First-principles data

Within r²SCAN, barium palladium tin sulfide (BaPd2SnS4) (I-42m) is found to have a field gradient Vzz (S) of -14.5 ×10²¹ V/m², a field gradient's asymmetry (S) of 0.42, a quadrupole coupling size (S) of 24.3 MHz and a highest NQR line (S) of 12.5 MHz.

silver vanadium fluoride (AgV2F11) (I4/mcm) was studied in r²SCAN, where its electrons per atom (filled shells, Ag 4d) equals 9.9, its band centre from the valence band top (filled shells, Ag 4d) equals -0.25 eV, its electrons per atom (filled shells, V 3d) equals 2.6, its band centre from the valence band top (filled shells, V 3d) equals -5.21 eV, its electrons per atom (filled shells, F 2p) equals 5.4 and its band centre from the valence band top (filled shells, F 2p) equals -3.59 eV.

C12H6Cl2N4O5 (P-1) was studied in r²SCAN+rVV10, where its electron mass (along [110]) equals 4.0 m_e and its electron mass (at 17° from [1−11]) equals 5.7 m_e.

niobium platinum silicide (Nb2PtSi2) (C2/m) was studied in r²SCAN, where its nearest neighbours (Si–Si) equals 2.35 Å, its nearest neighbours (Pt–Si) equals 2.36 Å and its nearest neighbours (Nb–Si) equals 2.62 Å.

Within r²SCAN+rVV10, cesium cadmium gallium bromide (CsCdGaBr4) (P21/m) is found to have an electron effective mass of 1.00 m_e.

cesium potassium sodium chloride (CsK2Na3Cl6) (C2/m) was studied in r²SCAN + SOC, where its valence spin splitting equals 0.00 meV, its valence spin splitting coefficient α equals 0.00 eV Å, its conduction spin splitting equals 0.00 meV and its conduction spin splitting coefficient α equals 0.00 eV Å.

Within HSE06 + SOC, barium phosphide (Ba5P4) (Cmce) is found to have an electron effective mass of 2.00 m_e.

C16H20Cl2CuN8O6 (P-1) was studied in r²SCAN+rVV10, where its other spins edge below the valence band top equals 0.14 eV and its other spins edge above the conduction band bottom equals 0.56 eV.

barium lanthanum manganese oxide (BaLaMnO4) (Pnma) was studied in r²SCAN+U shifted to the HSE06 gap, where its onset of direct absorption at 1 per μm equals 3.46 eV, its calculated onset above band gap equals 0.06 eV, its onset of direct absorption at 10 per μm equals 4.37 eV, its direct absorption at 589 nm equals 0.00 per μm and its efficiency of an ideal solar cell 0.5 μm thick by direct absorption equals 0.8 %.

lead oxide (Pb2O3) (Pnma) was studied in r²SCAN, where its mean Bader charge (Pb) equals 1.76 e and its mean Bader charge (O) equals -1.18 e.

Within r²SCAN, the 193Ir Mössbauer spectrum of Ba2SnIr3O12 (C2) is found to have a mean isomer shift against Ir metal of 0.34 mm/s.

SrPdCuAs2 (P4/nmm) was studied in r²SCAN, where its interband ε2 (3 eV) equals 6.6 and its interband ε2 (5 eV) equals 6.7.

Within r²SCAN, intermetallic Ba2AuIn4Sn3 (P-4m2) is found to have a formation energy of -0.48 eV/atom.

Within r²SCAN, NdCoAsO (P4/nmm) is found to have a shear modulus of 54.1 GPa, a Young's modulus of 138 GPa, a Poisson ratio of 0.28, a density of 7.38 g/cm³, a hydrostatic bulk modulus of 101 GPa and a universal anisotropy index of 0.46. In the lab, it shows a bulk modulus of 111.2 GPa (powder, 300 K, synchrotron XRD in a diamond anvil cell to 23.6 GPa).

intermetallic Ag5Au4Zn2 (P2/m) was studied in r²SCAN, where its nearest neighbours (Au–Zn) equals 2.62 Å, its nearest neighbours (Ag–Zn) equals 2.76 Å and its nearest neighbours (Ag–Au) equals 2.82 Å.

Within r²SCAN+rVV10, WMo2Te2Se4 (P3m1) is found to have an electron mass (in the ab plane) of 0.50 m_e.

Within r²SCAN, ZrMnCoSi2 (I-4m2) is found to have an electrons per atom (filled shells, Zr 4d) of 3.2, a band centre from the Fermi level (filled shells, Zr 4d) of -2.68 eV, an electrons per atom (filled shells, Mn 3d) of 5.8, a band centre from the Fermi level (filled shells, Mn 3d) of -2.99 eV, an electrons per atom (filled shells, Co 3d) of 7.9 and a band centre from the Fermi level (filled shells, Co 3d) of -2.34 eV.

Within r²SCAN shifted to the HSE06 gap + SOC, cesium strontium lead fluoride (Cs4SrPb3F12) (Im-3m) is found to have a refractive index at long wavelengths of 1.65, an electronic permittivity of 2.74, a refractive index at 589 nm of 1.69, a Abbe number of 25, an onset of direct absorption at 1 per μm of 3.73 eV and a calculated onset above band gap of 0.05 eV.

Li4MnCr3(PO4)4 (Pm) was studied in r²SCAN+U, where its electron mass (along b) equals 1.1 m_e, its electron mass (at 3° from the normal to the ab plane) equals 7.4 m_e and its electron mass (at 3° from a) equals 49 m_e.

Within r²SCAN, nickel indium telluride (Ni3In2Te2) (R-3m) (remark: metallic, and in good metals electrons carry most of the heat) is found to have a bulk over shear modulus of 2.18, a longitudinal sound speed of 3.67 km/s, a transverse sound speed of 1.96 km/s, a mean sound speed of 2.19 km/s, a Debye temperature of 243 K and a minimum lattice thermal conductivity of 0.59 W/(m K).

Mn4SbAs3 (P-6m2) was studied in r²SCAN, where its formation energy equals -0.37 eV/atom.

Within r²SCAN, intermetallic NbIr6Al5 (Immm) is found to have a states at the Fermi level of 0.24 per eV per atom.

Within r²SCAN+rVV10, C10H8CdCl2I2N2 (P21/c) is found to have an electrons per atom (filled shells, N 2p) of 3.6, a band centre from the valence band top (filled shells, N 2p) of -4.91 eV, an electrons per atom (filled shells, H 1s) of 0.7, a band centre from the valence band top (filled shells, H 1s) of -6.71 eV, an electrons per atom (filled shells, Cd 4d) of 10 and a band centre from the valence band top (filled shells, Cd 4d) of -7.58 eV.

intermetallic Ni2IrSn (P4/mmm) was studied in r²SCAN, where its absorption of a small sphere in water (400 to 700 nm) equals 15 μm²/μm³ and its absorption of a small sphere in water (700 to 1350 nm) equals 3.9 μm²/μm³.